First-principles data

According to r2SCAN+SOC, In2Cu intermetallic (space group C2/c, No. 15) has a calculated energy gap of 0.0 eV.

At the HSE06 hybrid DFT level, HfMo3N4 (hafnium molybdenum nitride) (space group I4/mmm, No. 139) shows a formation energy from the elements of -0.4 eV per atom.

At the MACE-MPA-0 (machine-learned potential) level, KRhO2 (potassium rhodium oxide) (space group P-3m1, No. 164) shows a G_Hill of 40.77 GPa, a Hill Young's modulus EH of 107.7 GPa, a second-order elastic constant C11 of 186.3 GPa, a second-order elastic constant C12 of 80.03 GPa, a second-order elastic constant C13 of 41.42 GPa and a second-order elastic constant C33 of 201.4 GPa.

According to PET-OMAD-S (machine-learned potential), InB3P3Sb (space group R3m, No. 160) has a second-order elastic constant C44 of 53.41 GPa, a Poisson's ratio (Hill) of 0.267, a calculated Vickers hardness (empirical relation) of 8.632 GPa, a longitudinal sound velocity vl (polycrystalline) of 6.191 km/s, a speed of sound (shear waves, polycrystal) of 3.489 km/s and a θD from the mean sound velocity of 458.6 K.

According to HSE06 hybrid DFT, BaCF (space group C2/m, No. 12) (remark: doubtful: it includes the strain energy of another functional's geometry) has a formation energy from the elements of -2.0 eV per atom.

According to r2SCAN+D3(BJ), zinc molybdenum oxide (ZnMoO4) (space group C2/c, No. 15) has a volume of 11 Å³ per atom. As measured, ZnMoO4 (P-1) has a volume of 14.27 Å³/atom (diffraction).

According to SCAN, ordered WSi0.5Ge1.5 (space group C2, No. 5) has a calculated energy gap of 0.0 eV.

At the r2SCAN meta-GGA level, CaMgZn2In intermetallic (space group I-4m2, No. 119) shows a density of 4.660 g/cc, an average nearest-neighbor distance of 2.733 Å, an a of 4.374 Å, a unit-cell parameter c of 11.55 Å and a ⟨dNN⟩ (In site, 4-fold coordination) of 2.757 Å.